Calculated properties

Q: What does DFT (PBEsol) give for TaPt6Sn [P4/mmm]?
A: The K0 is 246 GPa.

Task: estimate the r2SCAN meta-GGA result for Mn4P3 [C2/m] (at p = 9 GPa).
Answer: longest Mn–neighbour distance in the first coordination sphere 2.531 Å and volume change -10.21 %

Task: estimate the r2SCAN meta-GGA result for ordered Sn0.5625Si0.4375 [P3m1] (-1.5% isotropic strain within the (0001) plane).
Answer: relative change in the (0001) interplanar spacing 0.701 %

Q: What does r2SCAN meta-GGA give for Hf5IrIn4 [P4/mmm]?
A: The ΔEf is -0.40 eV atom⁻¹.

Task: estimate the HISS result for C34H20F4O2 [P-1] (at 1.5 GPa) (remark: doubtful).
Answer: average electron effective mass 2.26 m₀

Q: What does rev-vdW-DF2 give for SbI3Cl8 [P-1]?
A: The calculated band gap is 0.77 eV.

Task: estimate the DFT (PBEsol) result for MnCoNi2 [Pmmm].
Answer: longest Ni–neighbour distance in the first coordination sphere 2.523 Å

Q: What does DFT (PBEsol) give for Mo2GaC [P-6m2] (+0.75% shear deformation between [1-100] and [11-20])?
A: The mean magnitude of the group velocity on the Fermi surface is 3.657 10⁵ m/s, the strain-induced change in total energy is 0.246 meV atom⁻¹ and the shear stress component is 0.704 GPa.

Q: What does r2SCAN meta-GGA give for CoPtAgCu [Pmm2] (on the lattice of CoNiAgCu)?
A: The near-Fermi-level density of states (DOS, window half-width ≈ 0.2 eV) is 0.487 states/eV per atom, the mean magnitude of the group velocity on the Fermi surface is 5.050 10⁵ m/s, the spin polarization around the Fermi energy is -36.75 %, the isotropic shear modulus μ (Hill approximation) is 71.45 GPa, the Young's modulus E in the Hill approximation is 197.6 GPa and the maximum local spin moment is 2.030 μ_B.

Q: What does HSE06 hybrid DFT give for BaPrAlO4 [Fmm2]?
A: The magnetic moment is 0.29 Bohr magnetons per atom.

Q: What does r2SCAN meta-GGA give for Mg2Sn2PAs3 [Amm2]?
A: The theoretical density is 4.156 g/cm3, the nearest-neighbor distance averaged over all atoms is 2.547 Å, the lattice parameter a is 8.540 Å, the lattice constant b is 8.477 Å and the lattice parameter c is 11.96 Å.

Task: estimate the r²SCAN+D3(BJ) result for C31H19N3 [Cc] (at p = 3 GPa).
Answer: mean atomic volume 8.5 Å^3/atom
In experiments on C31H19N3 (Cc) at ambient pressure, the volume is 10.31 Å³/atom (102 K, diffraction).

Task: estimate the HSE06 hybrid DFT result for GaBr2 [C2/m] (at 1.5 GPa).
Answer: calculated band gap 3.36 eV

Q: What does r2SCAN meta-GGA give for Tl-2212 (Ba2CaCu2Tl2O8)?
A: The lattice parameter a is 3.846 Å, the lattice parameter c is 30.00 Å, the theoretical density is 7.322 g/cm3, the nearest-neighbor distance averaged over all atoms is 2.109 Å, the minimum distance from Ca to its nearest neighbors is 2.475 Å and the longest Ca–neighbour distance in the first coordination sphere is 2.475 Å.
In the lab, it shows a = 3.86, c = 29.39 Å (Bi2212 type) and a density of 7.46 g/cm³.

Task: estimate the r2SCAN meta-GGA result for NbTa4PtAl2 [Pm].
Answer: theoretical density 13.15 g/cm3, nearest-neighbor distance averaged over all atoms 2.621 Å, lattice parameter a 5.094 Å, lattice constant b 5.137 Å, lattice parameter c 5.142 Å and conventional unit cell angle β 90.01 deg

Task: estimate the r²SCAN50 result for ordered Hf0.75Zr0.25S2 [C2/m].
Answer: calculated band gap 4.20 eV

Q: What does HSE06 hybrid DFT give for Tl2ZnF4 [I4/mmm] (+1% isotropic strain within the (001) plane)?
A: The mean atomic volume is 17.7 Å^3/atom.

Task: estimate the vdW-DF-cx result for Ni [Fm-3m].
Answer: magnetic moment 0.62 Bohr magnetons per atom
In the lab, it shows a saturation moment per atom of 0.606 μB (fcc, 0 K).

Q: What does MACE-MPA-0 (machine-learned potential) give for Zr3Ni4Zn2 [C2/m]?
A: The lowest optical-branch frequency at the BZ center (negative for an imaginary mode) is 51.80 cm^-1.

Task: estimate the TM result for A-type Y2O3.
Answer: mean atomic volume 13.5 Å^3/atom
Experiment gives Y2O3 (Ia-3) a volume of 14.81 Å³/atom (diffraction).

Q: What does DFT (PBEsol) give for Nb2WMo4 [Fmm2] (at p = 6 GPa)?
A: The near-Fermi-level density of states (DOS, window half-width ≈ 0.2 eV) is 0.536 states/eV per atom.

Q: What does mBJ give for C [C2/m]?
A: The average electron effective mass is 0.46 m₀.
When C (diamond, Fd-3m) is measured, the electron mass is 0.386 m_e (single crystal, conductivity, time-resolved cyclotron resonance).

Task: estimate the BEEF-vdW result for BaBi2 [Fd-3m].
Answer: ΔEf -0.55 eV atom⁻¹

Q: What does HSE06 hybrid DFT give for AgAuZnSiSe4 [I-4]?
A: The mean atomic volume is 24.2 Å^3/atom.

Q: What does DFT-LDA give for Cd3ZnTe4 [P-43m]?
A: The average electron effective mass is 0.05 m₀.

Task: estimate the DFT (PBEsol) result for Ca2Cu3AlSn4 [P-4m2].
Answer: ΔEf -0.35 eV atom⁻¹

Task: estimate the DFT (PBEsol) result for ordered AuBSTe0.5Se0.5 [C2].
Answer: isotropic shear modulus μ (Hill approximation) 37.27 GPa, Young's modulus E in the Hill approximation 93.09 GPa, ν_VRH 0.249, polycrystalline P-wave velocity 3.787 km s⁻¹ and vt (polycrystal) 2.190 km s⁻¹

Task: estimate the HSE06 hybrid DFT result for alpha-SrSiO3 (-1% isotropic strain within the (010) plane).
Answer: calculated band gap 6.45 eV

Q: What does PET-OMat-S (machine-learned potential) give for YSb2 [P4/nmm]?
A: The mean atomic volume is 27.9 Å^3/atom.

Task: estimate the SCAN+rVV10 result for MnCoNi4 [Pmmm].
Answer: calculated band gap 0.00 eV

Task: estimate the r²SCAN0 result for ilmenite-type ZnSnO3 [R-3].
Answer: calculated band gap 4.52 eV
As measured, it has a band gap of 3.7 eV (powder, optical absorption).

Q: What does DFT (PBEsol) give for BaAs [P-6m2]?
A: The lowest optical-branch frequency at the BZ center (negative for an imaginary mode) is 82.41 cm^-1.